Simulation summary

Zr2TiC3 (space group I4/mmm) was studied in DFT-PBE, where its (ρλ)_c equals 34.97 10⁻¹⁶ Ω m².

titanium niobium aluminum carbide (TiNbAlC) (space group P-3m1) (-3% [0001] uniaxial strain) was studied in DFT-r2SCAN, where its lattice parameter along the a axis equals 3.097 angstrom, its c equals 26.92 angstrom, its mass density equals 5.341 g cm⁻³, its mean nearest-neighbour (NN) spacing equals 2.307 angstrom, its distance from carbon to the closest atom in its first coordination shell equals 2.103 angstrom and its largest C–ligand distance in the first coordination shell equals 2.193 angstrom.

TiSn2S6 (space group P-3m1) (-2.4% biaxial strain in the (0001) plane) was studied in PBE+D3(BJ), where its strain along the (0001) plane normal equals 1.570 %.

Within PBE+D3(BJ), magnesium tin oxide (MgSnO2) (space group P4mm) (under 4 GPa) is found to have an atomic volume of 15 Å3/atom.

CuAlO2 (space group P4mm) was studied in PBE+U, where its calculated energy gap equals 0.0 eV.

Within HSEsol, a two-dimensional crystal of ordered HfTe1.5Se0.5 (remark: doubtful: the step to a band edge, which was taken from another method's bands, may not hold here) is found to have a calculated energy gap of 0.2 eV.

ordered In0.5Ga0.5N (space group P3m1) (under biaxial strain of +4.5% in the (0001) plane, other dimensions fixed) was studied in GFN1-xTB (tight binding), where its energy relative to the unstrained structure equals 32.98 meV per atom and its average in-plane stress (tensile positive) equals 7.135 GPa.

Within DFT (LDA), HfSi2N4 (space group P21/m) (remark: doubtful: it includes the strain energy of another functional's geometry) is found to have a formation energy from the elements of -1.7 eV/atom.

A15 Nb3Ge was studied in DFT-r2SCAN, where its electronic density of states near the Fermi level (within about 0.2 eV) equals 1.338 states/eV per atom.

Within GW (G0W0@PBE), beryllium zinc sulfide (BeZnS2) (space group P3m1) (+1.5% biaxial strain parallel to (0001)) is found to have a calculated min. direct gap of 4.409 eV.

Within DFT-PBEsol, PtCu5 (space group P-3m1) (on the lattice of NiCu5) is found to have a mean nearest-neighbour (NN) spacing of 2.457 angstrom and an average distance from the Pt site to its 12 nearest neighbors of 2.567 angstrom.

Within DFT (LDA), hafnium tantalum niobium nitride (HfTa2NbN4) (space group P-6m2) (20% unlike-species pairs, P-6m2 ordering) (remark: doubtful: it includes the strain energy of another functional's geometry) is found to have a formation energy from the elements of -1.7 eV/atom.

Within PET-OMat-S+D3(BJ) (machine-learned potential), YScInN3 (space group Cmcm) is found to have a formation energy from the elements of -1.3 eV/atom.

Experimentally, unstrained SiC (cubic, F-43m) has a smallest direct gap of 6.0 eV (300 K). 2H-SiC (space group P63mc) (under biaxial strain of +2% in the (0001) plane, other dimensions fixed) was studied in DFT-r2SCAN, where its calculated min. direct gap equals 4.221 eV.

iridium cobalt silicide (IrCoSi2) (space group P21) (+0.5% biaxial strain parallel to (001)) was studied in MACE-MPA-0 (machine-learned potential), where its atomic volume equals 12 Å3/atom.

When SnO2 (P42/mnm) is measured, the band gap is 3.6 eV (300 K, optical). Within GW (G0W0@PBE), rutile SnO2 (space group P42/mnm) is found to have a calculated min. direct gap of 2.325 eV.

WSSe (space group P-6m2) (under biaxial strain of -3% in the (0001) plane, other dimensions fixed) was studied in vdW-DF-cx, where its effective mass of electrons equals 0.39 m_e.

In experiments on ZrSiO4 (I41/amd), the volume is 10.93 Å³/atom (diffraction). ZrSiO4 (space group Cmmm) was studied in PET-MAD-S 1.6 (machine-learned potential), where its atomic volume equals 10 Å3/atom.

Ti3TaAl8 intermetallic (space group Imm2) (under biaxial strain of +2% in the (010) plane, other dimensions fixed) was studied in DFT-PBEsol, where its electronic density of states near the Fermi level (within about 0.4 eV) equals 0.495 states/eV per atom, its energy relative to the unstrained structure equals 10.45 meV per atom and its average in-plane stress (tensile positive) equals 5.280 GPa.

lead tantalum telluride (PbTaTe3) (space group P63/mmc) (under 2 GPa) was studied in WC, where its electronic density of states near the Fermi level (within about 0.2 eV) equals 0.543 states/eV per atom.

Within PET-OMat-S (machine-learned potential), gadolinium yttrium antimonide (GdYSb2) (space group R-3m) is found to have a formation energy from the elements of -1.2 eV/atom.

Within DFT-PBEsol, silver gold sulfide (AgAuS) (space group Cmcm) (under biaxial strain of +1.5% in the (001) plane, other dimensions fixed) is found to have a mean nearest-neighbour (NN) spacing of 2.396 angstrom, a distance from silver to the closest atom in its first coordination shell of 2.408 angstrom and a largest Ag–ligand distance in the first coordination shell of 2.408 angstrom.

nickel arsenide (NiAs) (space group F-43m) was studied in DFT-r2SCAN (remark: doubtful: it includes the strain energy of another functional's geometry), where its E − E(Cmc21) equals 329.3 meV per atom.

In the lab, GaAl3O6 (alloy, R-3c) shows a band gap of 7.88 eV (film, XPS energy-loss onset). GaAl3O6 (space group R3) (+2.4% biaxial strain in the (0001) plane) was studied in HSE06@PBE, where its calculated min. direct gap equals 5.679 eV.

Within DFT-HSE06, MgInAlO4 (space group R3m) (+1% uniaxial strain along [1-100]) is found to have a calculated energy gap of 4.3 eV.

La5N4Sb (space group C2/m) (under biaxial strain of -1.5% in the (010) plane, other dimensions fixed) was studied in DFT-PBEsol, where its mean nearest-neighbour (NN) spacing equals 2.527 angstrom, its distance from nitrogen to the closest atom in its first coordination shell equals 2.379 angstrom and its largest N–ligand distance in the first coordination shell equals 2.701 angstrom.

L12 Ni3Mn (space group Pm-3m) was studied in DFT-PBE, where its electronic density of states near the Fermi level (within about 0.2 eV) equals 0.991 states/eV per atom, its spin polarisation in the vicinity of the Fermi level equals 3.82 %, its VRH shear modulus G equals 93.86 GPa, its VRH Young's modulus equals 238.9 GPa, its elastic stiffness c11 equals 248.9 GPa and its elastic stiffness c12 equals 138.2 GPa.

Within AM05, SrMnNO2 (space group P4/mmm) is found to have a net spin moment of 0.4 μB/atom.

Within DFT-PBEsol, FeCoPtNi (space group Pmmm) is found to have a lattice parameter along the a axis of 3.585 angstrom, a b of 3.607 angstrom, a c of 3.686 angstrom, a mass density of 12.84 g cm⁻³ and a mean nearest-neighbour (NN) spacing of 2.543 angstrom.

Cd7Sn intermetallic (space group P4/mmm) (shear strain of +4.5% between the [001] and [100] directions) was studied in DFT-PBEsol (remark: doubtful), where its energy relative to the unstrained structure equals -1.248 meV per atom.

ordered W0.6Mo0.4Si2 (space group Fmmm) (shear strain of +2.4% between the [100] and [001] directions) was studied in DFT-r2SCAN, where its electronic density of states near the Fermi level (within about 0.4 eV) equals 0.101 states/eV per atom, its energy relative to the unstrained structure equals 3.799 meV per atom and its shearing stress equals 3.823 GPa.

rock-salt MgS was studied in GW (G0W0@PBE), where its calculated energy gap equals 4.2 eV.